compound; symmetry; system; method; remark; result; lab value
calcium lead tin oxide CaPbSn2O6; Amm2; -; PBE0; -; calculated lowest direct band-gap energy E_dir 4.202 eV; -
CdHgSe2; P-4m2; -; r2SCAN; -; average volume per atom 29.3 Å^3/atom; -
cubic zirconium oxide; -; -; LDA; -; bulk elastic modulus 270 GPa; ZrO2 (cubic, Fm-3m): bulk modulus = 239 GPa (film, nanostructure, nanocrystalline, 5-10 nm grains, stabilizer-free, derived from indentation, nanoindentation)
NbS2Cl2; C2/m; -2.4% axial strain in the [001] direction; PBE; doubtful; average electron effective mass 1.00 m₀; -
CrPdOSe; Pm; -; LDA; -; "shortest Pd–neighbor distance in the first coordination shell 2.039 Å; longest Pd bond length in the first coordination shell 2.039 Å"; -
WTaCuAl5 intermetallic; P4/mmm; -; EAM (force field); -; frequency of the lowest Γ-point optical mode (negative values denote imaginary frequencies) 69.14 cm-1; -
CoNi2Cu intermetallic; C2/m; (001) biaxial strain, ε = -2%; LDA; -; "mean density of states in a window of roughly ±0.2 eV centred on E_F 1.086 states/eV per atom; Fermi-surface average of v_F 2.525 10⁵ m/s; spin polarization ratio near the Fermi energy -66.97 %; largest local magnetic moment (spin contribution) 1.551 Bohr magnetons"; -
LaIrGe3; I4mm; at 4 GPa; r2SCAN; -; frequency of the lowest Γ-point optical mode (negative values denote imaginary frequencies) 98.41 cm-1; -
InBSF4; F-43m; -; PBEsol; -; "lattice parameter a 7.041 Å; crystallographic density D_x 4.447 g/cm³; mean distance to the closest neighbouring atom 1.839 Å"; -
niobium molybdenum rhenium sulfide NbMo2ReS8; P3m1; (0001) biaxial strain, ε = -3%; r2SCAN+rVV10; -; "mean density of states in a window of roughly ±0.4 eV centred on E_F 0.334 states/eV per atom; spin polarization ratio near the Fermi energy 25.23 %"; -
YNbO4 (yttrium orthoniobate); P2_1/c; (100) biaxial strain, ε = -1%; PBEsol; -; average volume per atom 12.8 Å^3/atom; unstrained YNbO4 (C2/c): volume = 12.36 Å³/atom (diffraction)
Ge3Si7; Imm2; (001) biaxial strain, ε = -1.5%; PET-OMAD-S (machine-learned potential); -; "E_strain 3.926 meV/atom; mean in-plane stress (negative in compression) -2.075 GPa"; -